{"formula": "manganese niobate", "sg": "C2/m", "xc": "PBEsol+SOC", "magnetic moment [μ_B/atom]": 0.56}
{"formula": "Sn2Ge4SiC", "sg": "Fmm2", "xc": "vdW-DF2", "DOS within ~0.2 eV of EF [states/eV per atom]": 0.103}
{"formula": "iron monoaluminide", "sg": "Imma", "case": "under biaxial strain of +3% in the (001) plane, other dimensions fixed", "xc": "LDA", "DOS within ~0.2 eV of EF [states/eV per atom]": 0.846, "average vF [10⁵ m/s]": 2.840, "spin polarisation near the Fermi level [%]": -47.25, "largest local spin magnetic moment μ_spin [Bohr magnetons]": 1.941, "measured": "unstrained FeAl (Pm-3m): ordered moment = 0 μB (for Fe)"}
{"formula": "LuRh2PtB", "sg": "P4/mmm", "xc": "r²SCAN", "formation energy per atom [eV atom⁻¹]": -0.92}
{"formula": "lanthanum disulfide", "sg": "Immm", "xc": "HISS+SOC", "calculated bandgap energy [eV]": 2.82}
{"formula": "Co5Si", "sg": "Amm2", "xc": "AM05", "DOS within ~0.4 eV of EF [states/eV per atom]": 1.227, "spin polarisation near the Fermi level [%]": -53.57, "largest local spin magnetic moment μ_spin [Bohr magnetons]": 1.351}
{"formula": "SiGe", "sg": "P-6m2", "case": "under biaxial strain of +1% in the (0001) plane", "xc": "PBEsol on HSE06 bands+SOC", "remark": "doubtful", "300 K hole mobility μp, avg. over crystal directions [cm²/Vs]": 3505, "mean mobility of holes parallel to the strained plane at 300 K [cm²/Vs]": 4405}
{"formula": "YSc2Ga2N5", "sg": "I4/mmm", "case": "on the lattice of YSc2In2N5", "xc": "HSE06", "remark": "doubtful", "calculated bandgap energy [eV]": 0.60}